Computed values

MnZrBa2O6 [Fm-3m, cubic]
functional: PBEsol+U
remark: not the ground state
computed bandgap energy: 1.4 eV

Ga2Ni3Mn [P-3m1, trigonal], +0.75% biaxial strain in the (0001) plane
functional: r²SCAN+rVV10
computed bandgap energy: 0.0 eV

corundum-type indium sesquioxide [R-3c, rhombohedral]
functional: PBEsol
computed bandgap energy: 1.1 eV
lab value: band gap 3.0 eV (corundum type, approximate)

AlGaInBSb4 [P222, orthorhombic]
functional: HSE06
computed bandgap energy: 0.3 eV

rubidium hydride (RbH) [Pm-3m, cubic]
functional: rSCAN
computed bandgap energy: 2.8 eV
lab value: RbH (Fm-3m): band gap 4.91 eV (powder, optical transmission)

GaNi2Sb [P-6m2, hexagonal], on the lattice of Ni2SnSb
functional: HSE06
computed bandgap energy: 0.0 eV

CrB-type yttrium monosilicide, -1.5% biaxial strain in the (100) plane
functional: WC
computed bandgap energy: 0.0 eV
lab value: unstrained YSi (Cmcm): band gap 0 eV (metallic, no gap)

PbZrCa2O6 [R3, rhombohedral]
functional: HSEsol+SOC
computed bandgap energy: 3.9 eV